Simulation summary

At the r2SCAN+rVV10 level, FeTaGe (Pnma) shows an average volume per atom of 14.4 Å3/atom.
At the r²SCAN level, Sc12Ni5Pb (Immm) shows an average volume per atom of 19.8 Å3/atom.
According to rev-vdW-DF2, ZrTe5 (Cmcm) has an average volume per atom of 33.5 Å3/atom.
According to r2SCAN+rVV10, YRbO₂ (R3̄m) has an average volume per atom of 16.9 Å3/atom.
At the r2SCAN+rVV10 level, PbTm2S4 (Pnma) shows an average volume per atom of 23.5 Å3/atom.
At the r²SCAN level, Ga₃IrSr (I4mm) shows an average volume per atom of 20.3 Å3/atom.
According to r2SCAN+rVV10, NbHfN₂ (P4/mmm) has an average volume per atom of 11.1 Å3/atom.
According to r²SCAN, NaCl-type HfB (no spin) has an average volume per atom of 14.1 Å3/atom.
According to r2SCAN+rVV10, BiAg (Pmma) has an average volume per atom of 24.4 Å3/atom.
According to r2SCANh, Hg₃Mg₈CaS₁₂ (P1) has an average volume per atom of 23.9 Å3/atom.
According to r²SCAN, ordered Mg₀.₇₅Zn₀.₂₅S (P3m1) has an average volume per atom of 21.9 Å3/atom.
According to r²SCAN, ScLa₃₁ (Pm3̄m) has an average volume per atom of 37.8 Å3/atom.
According to r²SCAN, MoTi₃C₃ (Cmcm) has an average volume per atom of 11.2 Å3/atom.
At the r²SCAN level, KCdZn₂B₂O₆F (P3̄1c) shows an average volume per atom of 12.7 Å3/atom. Measurements on KCdZn2B2O6F (P-31c) find a volume of 12.81 Å³/atom (295 K, diffraction).
At the r²SCAN level, SnPtS (Pca2₁) shows an average volume per atom of 19.5 Å3/atom.
According to r²SCAN, Mo₃Pr₂O₁₂ (C2/c) has an average volume per atom of 14.8 Å3/atom.
According to r2SCAN+rVV10, Ba₂O₅Se (P2₁/c) has an average volume per atom of 18.4 Å3/atom.
At the r2SCAN+U level, Sn₃NiLi₂O₈ (R3̄m) shows an average volume per atom of 11.8 Å3/atom.
According to r2SCAN0, ordered Ba₀.₅Sr₀.₅O (R3̄m) has an average volume per atom of 18.9 Å3/atom.
At the r²SCAN level, beta-V₄As₃ shows an average volume per atom of 15.5 Å3/atom. In experiments on it, the volume is 15.09 Å³/atom (diffraction).
At the r2SCAN+D4 level, Sb8Te3 (R-3m) shows an average volume per atom of 31.8 Å3/atom.
At the PBEsol level, HfPt₂Si (Cmcm) shows an average volume per atom of 15.7 Å3/atom.
At the r2SCANh level, Ag₁₆Be₇Ge₈VS₃₂ (I4̄) shows an average volume per atom of 20.0 Å3/atom.
According to r²SCAN, CoP (Pnma) has an average volume per atom of 11.3 Å3/atom. In experiments on it, the volume is 11.66 Å³/atom (diffraction).